DFT results

## L12 GaFe3, +1% uniaxial strain along [110]
r2SCAN meta-GGA results
cell volume per atom: 12 A^3/atom
lab value: unstrained GaFe3 (Pm-3m): volume 12.67 Å³/atom (diffraction)

## ordered Zn0.2Cd0.8Se0.4Te0.6 (Cm)
Stillinger-Weber (force field) results
cell volume per atom: 30 A^3/atom

## LaCoGe (P4/nmm), no spin
r2SCAN meta-GGA results
cell volume per atom: 21 A^3/atom
lab value: LaCoGe (P4/nmm): volume 20.60 Å³/atom (diffraction)

## C2Cl4N3P (Cmcm), at 6 GPa
r2SCAN+D3(BJ)-ATM results
cell volume per atom: 16 A^3/atom

## IrMo (Pnma)
r2SCAN meta-GGA results
cell volume per atom: 15 A^3/atom
lab value: IrMo (Pmma): volume 14.64 Å³/atom (diffraction)

## ZnCaSr4 (P4/mmm), -3.6% biaxial strain in the (001) plane
PET-MAD-S 1.6 (machine-learned potential) results
cell volume per atom: 42 A^3/atom

## Cu2NiTi (P2_1/m), -1% biaxial strain in the (001) plane
HSE06 hybrid DFT results
cell volume per atom: 12 A^3/atom

## Sb4SeO7 (P-1)
rev-vdW-DF2 results
cell volume per atom: 16 A^3/atom

## Cd5ZnBa5 (Amm2)
r2SCAN meta-GGA results
cell volume per atom: 36 A^3/atom

## Zn3AuTi4 (P4/mmm)
r2SCAN+SOC results
cell volume per atom: 16 A^3/atom

## Pd4Ge (P4/nbm)
PET-OMAD-S (machine-learned potential) results
cell volume per atom: 15 A^3/atom

## HgO (Pm-3m)
WC results
cell volume per atom: 13 A^3/atom
lab value: HgO (Imm2): volume 16.13 Å³/atom (diffraction)

## WCo5Si4 (P4/mmm)
DFT (PBEsol) results
cell volume per atom: 11 A^3/atom

## Nb3Te5 (P1)
PET-MAD-S 1.6+D3(BJ) (machine-learned potential) results
cell volume per atom: 25 A^3/atom

## InGa2 (I4/mmm)
r2SCAN meta-GGA results
cell volume per atom: 21 A^3/atom

## HfZr4In (Cmmm)
PET-MAD-S 1.6 (machine-learned potential) results
cell volume per atom: 23 A^3/atom

## In2V2C (P6_3/mmc)
PET-OMat-S (machine-learned potential) results
cell volume per atom: 16 A^3/atom

## PbGd2NiO5 (Immm)
PET-OMat-S (machine-learned potential) results
cell volume per atom: 14 A^3/atom

## SnCo2Fe (P4/mmm)
r2SCAN meta-GGA results
cell volume per atom: 13 A^3/atom

## molybdenum diphosphide (C2/m), +1.2% uniaxial strain along [001]
PET-OMat-S (machine-learned potential) results
cell volume per atom: 15 A^3/atom

## yttrium tantalate (I4_1/a), at 20 GPa
r2SCAN meta-GGA results
cell volume per atom: 11 A^3/atom
lab value: YTaO4 (P2/c) at ambient pressure: volume 12.22 Å³/atom (diffraction)

## ordered Mg0.5Cd0.5Te (Amm2)
HSE06 hybrid DFT results
cell volume per atom: 35 A^3/atom

## Ni5Co2Mn (Cmmm)
DFT (PBEsol) results
cell volume per atom: 11 A^3/atom

## GaCuBeSe3 (Cc)
DFT (PBEsol) results
remark: doubtful: it relaxed to a cell whose proportions differ from the given one's by over 8%
cell volume per atom: 20 A^3/atom

## CrPd4Au3 (I4/mmm)
DFT (PBEsol) results
cell volume per atom: 15 A^3/atom

## CrFeSr2Se6 (Fm-3m), at 4 GPa
DFT (PBEsol) results
cell volume per atom: 22 A^3/atom

## InZr3N2 (P6_3/mmc), at 8 GPa
PET-OMAD-S (machine-learned potential) results
cell volume per atom: 15 A^3/atom

## W3Ag (Fm-3m)
r2SCAN meta-GGA results
cell volume per atom: 16 A^3/atom

## Te3Se4 (C2/m)
DFT-LDA results
cell volume per atom: 29 A^3/atom

## CdAlAg10 (C2/m)
r2SCAN meta-GGA results
cell volume per atom: 17 A^3/atom

## MnFeSi4 (P4/mmm)
DFT (PBEsol) results
cell volume per atom: 12 A^3/atom

## CuCo5 (P2/m), -1.5% biaxial strain in the (010) plane
PET-OMat-S (machine-learned potential) results
cell volume per atom: 11 A^3/atom